r²SCAN+rVV10 run on SrY₂Si₃O₁₀(100) surface (space group P-1) finished: ionization energy (IE) calculated with a semilocal XC functional = 7.99 eV, semilocal electron affinity χ = E_vac − EC = 2.28 eV
r2SCAN run on ZrTiMn₄ (space group C2/m) finished: maximum atomic magnetic moment μ_max = 3.31 Bohr magnetons, saturation magnetization = 0.00 T, spin polarization ratio at the Fermi energy (absolute value) = 0.00 %
r2SCAN run on ScSi₃(131) surface (space group Cmcm) finished: surface energy per unit area = 1.2 J/m²
r2SCAN run on SmCuS₂ (space group P2₁/c) finished: mean atomic volume = 19 Å³ per atom; vs experiment: volume 19.29 Å³/atom (diffraction)
r2SCAN run on PrY₃₁Ag₃₂ (space group Im-3m) finished: shear elastic modulus = 31 GPa, Young modulus = 82 GPa
r2SCAN run on Ta₃Nb (space group Fm-3m) finished: mass per unit volume = 14.62 g/cm^3, decomposition energy (negative if stable) = 10 meV per atom, cohesive energy per atom = 7.57 eV/atom, DOS at EF = 1.27 per eV per atom
r2SCAN run on zinc-blende thallium phosphide finished: mean atomic volume = 28 Å³ per atom
r²SCAN+rVV10 run on K₃GdBr₃Cl₃ (space group P2₁) finished: shear elastic modulus = 7 GPa, Young modulus = 19 GPa
r2SCAN run on LiNb₂S₄ (space group P-3m1) finished: elongation of the Wulff shape = 1, equilibrium morphology flatness = 18.404, Wulff area fraction of the main facet family = 89 %
r2SCAN run on Zr3NbC4 (space group R-3m), interstitial He finished: interstitial helium binding energy = -4.33 eV, effective volume of one added helium atom = 4.9 Å^3, M_tot(host cell + one He atom) − M_tot(host cell) = 0.00 Bohr magnetons
r2SCAN run on Cu₇Au (space group Fm-3m) finished: magnetization M = 0.0 μB per atom
r²SCAN+rVV10 run on CuZn₇ (space group P-6m2) finished: magnetization M = 0.0 μB per atom
r2SCAN run on tetragonal TlInSe2 (space group I4/mcm), (100) surface finished: surface energy per unit area = 0.2 J/m²
r²SCAN0 run on Ca6HfO8 (space group Fm-3m) finished: ΔEf = -3.4 eV/atom
r2SCAN run on orthorhombic zinc germanium dinitride(010) surface finished: ionization potential (IP) = 6.1 eV
r2SCAN run on Er₂MnIr₃ (space group P6₃/mmc) finished: mean atomic volume = 17 Å³ per atom
r²SCAN+U run on Ca8La8Fe8RhSn7O48 (space group P1) finished: bulk elastic modulus = 172 GPa
r2SCAN run on Fe₂Co₃Al (space group P-3m1) finished: root-mean-square Fermi speed ⟨v_F²⟩^(1/2) = 9.39 10⁵ m/s, intraband plasma frequency for a-axis polarisation = 5.88 eV, Drude plasma frequency for E ∥ b = 5.88 eV, plasma frequency along the c axis = 4.80 eV
r2SCAN run on Pd₄PbSb₃(10-10) surface (space group P-6m2) finished: surface energy per unit area = 0.8 J/m²
r²SCAN+rVV10 run on BaNpO3 (space group Pm-3m) finished: calculated Eg (direct) = 1.51 eV
HSE06 run on BaCu₃S₃ (space group Cmcm) finished: ΔEf = -0.8 eV/atom
the study of adsorption in BEEF-vdW (on RPBE's structures) run on Hf₄PtAg(001) surface (space group P4/mmm) finished: BEEF-vdW ensemble spread of the O* binding energy = 0.38 eV
the study of adsorption in BEEF-vdW (on RPBE's structures) run on Sc₄Sb₃Te(010) surface (space group Cmmm) finished: BEEF-vdW ensemble spread of the O* binding energy = 0.41 eV
r2SCAN run on NiAl₇Ru₈O₃₂ (space group P-1) finished: magnetization M = 0.0 μB per atom